{"compound": "Fe3PtNi2", "space_group": "Pmma", "method": "GGA-PBEsol", "mean atomic volume [Å³/atom]": 11.7}
{"compound": "tetragonal WB", "system": "+3% uniaxial strain along [100]", "experiment": "unstrained WB (I41/amd): band gap = 0 eV (a metal, no gap)", "method": "r²SCAN", "calculated bandgap energy [eV]": 0.00}
{"compound": "Y2CuGe6", "space_group": "Amm2", "system": "+2% uniaxial strain along [010], other dimensions held", "method": "GGA-PBEsol", "density of states within about 0.2 eV of the Fermi energy [states/eV per atom]": 0.242, "E_strain [meV per atom]": 3.357, "uniaxial stress σ (positive in tension) [GPa]": 2.966}
{"compound": "Cu6InSn", "space_group": "P-6m2", "system": "+1.5% biaxial strain in the (0001) plane", "method": "r²SCAN", "mean atomic volume [Å³/atom]": 14.2}